Calculated properties

[revPBE+D3(BJ)] Pb₃ZnO₄ in P4mm, uniaxial [100] strain of +1%: V/N = 18.0 Å3/atom
[GGA-PBEsol] Sn₂Cu₃Ni₃ in R3m, under 3 GPa: V/N = 12.9 Å3/atom
[MACE-MPA-0 (machine-learned potential)] CdAl2SnO6 in P-6m2: V/N = 12.8 Å3/atom
[GGA-PBEsol] anti-K2NiF4-type Bi₂Ca₄O, uniaxial [001] strain of +1.5%: V/N = 26.0 Å3/atom
[PET-OMat-S (machine-learned potential)] Ge₂HfN₄ in Cc: V/N = 12.0 Å3/atom
[rigid-ion Morse (force field)] Zn₂MgO₃ in C2/m, uniaxial [100] strain of +0.8%: V/N = 9.2 Å3/atom
[GGA-PBE] EuTa2O6 in P4/mmm, -0.8% biaxial strain in the (001) plane: V/N = 13.8 Å3/atom [expt.: unstrained EuTa2O6 (Pmmm): volume = 13.02 Å³/atom (diffraction)]
[GGA-PBEsol] PZT 50/50 in Pmm2, initial symmetry Pm: V/N = 13.6 Å3/atom
[r2SCAN+rVV10] Sc2AlN3 in Immm, -3% biaxial strain in the (001) plane: V/N = 10.0 Å3/atom
[LDA] Co2Au2In3Al3 in Pm, +1.2% biaxial strain in the (001) plane: V/N = 17.1 Å3/atom
[GGA-PBEsol] AlB2-type vanadium diboride in P6/mmm: V/N = 7.7 Å3/atom [expt.: volume = 7.93 Å³/atom (295 K, diffraction)]
[GGA-PBE] AgPdAu₂ in F-43m: V/N = 17.3 Å3/atom
[PET-OMat-S (machine-learned potential)] Sn₅Si₃ in P3m1, under 2 GPa: V/N = 28.8 Å3/atom
[PET-OMat-S (machine-learned potential)] TaWO4 in P-421m, -3% uniaxial strain along [100]: V/N = 12.5 Å3/atom
[MACE-MPA-0+D3(BJ) (machine-learned potential)] hexagonal gadolinium oxide, uniaxial [11-20] strain of -2%: V/N = 14.1 Å3/atom [expt.: unstrained Gd2O3 (Ia-3): volume = 15.80 Å³/atom (293 K, diffraction)]
[GFN1-xTB (tight binding)] hcp palladium: V/N = 15.9 Å3/atom [expt.: Pd (Fm-3m): volume = 14.75 Å³/atom (diffraction)]
[rev-vdW-DF2] WSnTe₄ in P2/m: V/N = 29.2 Å3/atom
[Tersoff (force field)] GeSi₃ in P2/m, +2.4% biaxial strain parallel to (001): V/N = 21.3 Å3/atom
[GGA-PBEsol] Nb₂CSi in Pmmn, under 3 GPa: V/N = 13.7 Å3/atom
[r²SCAN] PbK₂IF₆ in Fm-3m: V/N = 24.2 Å3/atom
[GGA-PBE] Tl₃Gd in Pm-3m: V/N = 27.8 Å3/atom [expt.: volume = 25.79 Å³/atom (diffraction)]
[MACE-MPA-0 (machine-learned potential)] BaSr2Sn3O9 in Cmmm: V/N = 14.1 Å3/atom
[r²SCAN] magnesium phosphide in Ia-3: V/N = 21.7 Å3/atom [expt.: volume = 21.65 Å³/atom (diffraction)]
[r²SCAN] bcc gold: V/N = 17.6 Å3/atom [expt.: Au (Fm-3m): volume = 16.88 Å³/atom (293 K, diffraction)]